* KB6 (Pm-3m), no spin: r²SCAN E_f -0.08 eV/atom
* NiMnS2 (P6_3/mmc, #194): r²SCAN+rVV10 largest local moment 4.18 μ_B, saturation magnetization 0.00 T, energy gain of the FM state over the most stable alternative spin configuration -77 meV per magnetic atom
* MgNiSi2O6 (P21/c): r²SCAN+U D_calc 3.78 g cm⁻³, energy above the convex hull of competing phases 10 meV/atom
* fcc iron: r²SCAN magnetization M 2.81 μB per atom; vs measured: Fe (fcc, Fm-3m): saturation moment per atom 2.5 μB (film, metastable fcc, epitaxial, high-spin, lattice constant 3.65 A)
* Sc3Se5 (Cmcm, #63): r²SCAN+rVV10 calculated bandgap energy 0.74 eV
* Mn4HTe2Br3 (P222_1, #17): HSE calculated smallest direct gap 1.03 eV
* Co4Rh (I4/m, #87): r²SCAN calculated bandgap energy 0.00 eV
* Ni2TiSiO6 (C2/c, #15): r²SCAN+U largest local moment 1.71 μ_B, saturation magnetization 0.00 T, energy gain of the FM state over the most stable alternative spin configuration -16 meV per magnetic atom
* VAu5BeSb3 (P4/m, #83): r²SCAN+rVV10 E_f -0.02 eV/atom
* YMg2O2(PO4) (C2, #5): r²SCAN+rVV10 cell volume per atom 11.6 Å³ per atom
* vanadium monoxide (VO) (P2/c, #13): r²SCAN+U cell volume per atom 10.0 Å³ per atom; vs measured: VO (Fm-3m): volume 8.57 Å³/atom (diffraction)
* MgInN (R-3m, #166): r²SCAN D_calc 5.05 g cm⁻³, energy above the convex hull of competing phases 136 meV/atom, energy of cohesion 3.36 eV/atom, electronic DOS g(EF) 0.17 per eV per atom
* InGaS (P3m1, #156): r²SCAN+rVV10 magnetization M 0.00 μB per atom
* Heusler Co2ZnGe: r²SCAN shear modulus 84 GPa, Young's modulus E 219 GPa
* Nb2NiPd9 (I4/mmm), u: 6.7, double counting: fixed, bands: r2scan, kelvin: 600: r²SCAN+DMFT at 600 K with U = 6.7 eV and a fixed double counting proportion of states on the magnetic ions at the poorer edge of the DMFT band gap, defined as 0 if the gap is absent or set by a broad band 0.00 %
* NaBaB11C (Imm2, #44): diffusion Monte Carlo on cohesion (with LDA's fixed nodes, against r²SCAN+rVV10) DMC correction to E_coh -0.28 eV/atom